CdI2-type I$_2$V (P$\bar{3}$m1), +3% uniaxial strain along [1-100]
functional: MACE-MPA-0+D3(BJ) (machine-learned potential)
remark: without LO-TO splitting
highest zone-center phonon: 211 cm⁻¹

tetragonal ordered Sr$_{0.5}$Ca$_{0.5}$O (P4/mmm), at 6 GPa
functional: DFT (r2SCAN)
remark: without LO-TO splitting
highest zone-center phonon: 412 cm⁻¹

orthorhombic BrCN (Pmmn), at 8 GPa
functional: PBEsol+D3(BJ)
remark: without LO-TO splitting
highest zone-center phonon: 2238 cm⁻¹
measured: BrCN (Pmmn) at ambient pressure: highest zone-centre phonon 2190 cm⁻¹ (polycrystal, 78 K, Raman)

tetragonal Ag$_2$BeSnTe$_4$ (I$\bar{4}$2m)
functional: DFT (PBEsol)
remark: without LO-TO splitting
highest zone-center phonon: 462 cm⁻¹

tetragonal AgInS$_2$
functional: hybrid DFT (HSE06)
remark: without LO-TO splitting
highest zone-center phonon: 331 cm⁻¹

tetragonal AuCuSc$_{10}$ (I4/mmm)
functional: DFT (PBEsol)
remark: without LO-TO splitting
highest zone-center phonon: 216 cm⁻¹

tetragonal LaPdSiSn$_2$ (I4mm)
functional: hybrid DFT (HSE06)
remark: without LO-TO splitting
highest zone-center phonon: 347 cm⁻¹

tetragonal AgAu$_2$Zn (P4/mmm), at 3 GPa
functional: PET-MAD-S 1.6 (machine-learned potential)
remark: without LO-TO splitting
highest zone-center phonon: 177 cm⁻¹

monoclinic NbSi$_2$Ti (C2/m)
functional: PET-MAD-S 1.6 (machine-learned potential)
remark: without LO-TO splitting
highest zone-center phonon: 377 cm⁻¹

cubic F$_6$MgPb (Fm$\bar{3}$m)
functional: DFT (PBEsol)
remark: without LO-TO splitting
highest zone-center phonon: 597 cm⁻¹

orthorhombic Ni$_2$W (Immm), -2% biaxial strain in the (001) plane
functional: DFT (PBEsol)
remark: without LO-TO splitting
highest zone-center phonon: 288 cm⁻¹

orthorhombic ordered In$_{0.25}$Ga$_{0.75}$N (Amm2)
functional: DFT (PBEsol)
remark: without LO-TO splitting
highest zone-center phonon: 668 cm⁻¹

YNbSe4 (C2/c), -1% biaxial strain in the (010) plane
functional: PET-MAD-S 1.6 (machine-learned potential)
remark: without LO-TO splitting
highest zone-center phonon: 295 cm⁻¹

monoclinic Br$_2$Se$_2$Zr (C2/m), -3.6% biaxial strain in the (001) plane, other dimensions held
functional: MACE-MPA-0+D3(BJ) (machine-learned potential)
remark: without LO-TO splitting
highest zone-center phonon: 286 cm⁻¹

CsTiO6Cl (P312), +1.2% biaxial strain in the (0001) plane
functional: DFT (r2SCAN)
remark: without LO-TO splitting
highest zone-center phonon: 751 cm⁻¹

trigonal BeHSbSr (P3m1), -3% uniaxial strain along [0001]
functional: SOGGA11
remark: without LO-TO splitting
highest zone-center phonon: 1463 cm⁻¹